Computed values

Crystal & Symmetry & Case & experiment & Theory & Remark & Bulk modulus K [GPa] \\
\hline
InGaAlAs$_{3}$ & #156 & - & - & DFT (PBE) & - & 55 \\
SnSi$_{2}$Ge$_{3}$ & #119 & - & - & GFN1-xTB (tight binding) & - & 73 \\
wurtzite InN & P63mc & - & bulk modulus = 139 GPa (wurtzite, X-ray) & r2SCAN meta-GGA & - & 138 \\
Al$_{3}$N$_{2}$P & #156 & - & - & PET-OMat-S (machine-learned potential) & - & 129 \\
MoCoAl$_{10}$ & #148 & - & - & PET-OMat-S (machine-learned potential) & - & 115 \\
Tl2Te5 & I4/m & - & - & DFT (PBEsol) & - & 19 \\
NbNiAl$_{2}$ & #139 & - & - & MACE-MPA-0 (machine-learned potential) & doubtful: it relaxed to a cell whose proportions differ from the given one's by over 8% & 146 \\
Ga2CS & R3m & - & - & PET-MAD-S 1.6 (machine-learned potential) & - & 94 \\
MgZn$_{2}$S$_{2}$Se & #156 & - & - & PET-MAD-S 1.6 (machine-learned potential) & - & 64 \\
CSi$_{5}$ & #156 & - & - & DFT (PBE) & - & 98 \\
FeCoPtPd & #47 & - & - & EAM (force field) & - & 209 \\
rock-salt MgS & Fm-3m & - & bulk modulus = 78.9 GPa & PET-OMAD-S (machine-learned potential) & - & 71 \\
CaPbS$_{2}$ & #123 & - & - & DFT (PBE) & - & 55 \\
MnFe2Co & P3m1 & - & - & SevenNet-0 (machine-learned potential) & - & 168 \\
MnCoNi & #107 & - & - & MACE-MPA-0 (machine-learned potential) & - & 107 \\
Pt & - & - & bulk modulus = 279 GPa & optB88-vdW & - & 247 \\
IrAuZn2Ge2 & R3m & - & - & PET-OMat-S (machine-learned potential) & - & 95 \\
CuGeAs & #216 & - & - & DFT-LDA & - & 104 \\
ω-Ti & - & - & bulk modulus = 107 GPa (equation of state from high pressure-temperature diffraction) & GFN1-xTB (tight binding) & - & 145 \\
CsV$_{2}$P$_{2}$ & #139 & - & - & MACE-MPA-0 (machine-learned potential) & - & 46 \\
Al2AsSb & P-4m2 & - & - & PET-OMAD-S+D3(BJ) (machine-learned potential) & - & 62 \\
TiNbNO$_{3}$ & #4 & - & - & DFT (PBEsol) & - & 229 \\
Ni2TeO6 & P42/mnm & - & - & MACE-MPA-0 (machine-learned potential) & - & 127 \\
FeCu$_{2}$PtNi$_{4}$ & #99 & - & - & MACE-MPA-0 (machine-learned potential) & - & 189 \\
ZrGeO4 & Cmmm & - & ZrGeO4 (I41/a): bulk modulus = 238 GPa (high-pressure angle-dispersive powder X-ray diffraction) & PET-OMat-S (machine-learned potential) & - & 196 \\
YSc2AlN4 & P2 & - & - & PET-OMAD-S+D3(BJ) (machine-learned potential) & - & 185 \\
CsCl-type AgMg & - & on the lattice of AgCd & unstrained AgMg (beta', Pm-3m): bulk modulus = 64.8 GPa (single crystal, 350 K, from single-crystal elastic constants) & MACE-MPA-0 (machine-learned potential) & - & 48 \\
LaIn2N3 & P-3m1 & - & - & PET-OMAD-S (machine-learned potential) & - & 149 \\
InP & - & - & bulk modulus = 71.1 GPa (zincblende, single crystal, 300 K, from measured elastic constants, ultrasonic wave velocities) & PBE+D3(BJ) & - & 66 \\
Sc3InAl2N6 & P3m1 & - & - & PET-OMAD-S (machine-learned potential) & - & 214 \\
vacancy-ordered double perovskite Cs$_{2}$MoCl$_{6}$ & - & - & - & SevenNet-l3i5 (machine-learned potential) & - & 10 \\
Y$_{3}$TiO$_{6}$ & #189 & - & - & MACE-MPA-0 (machine-learned potential) & - & 87 \\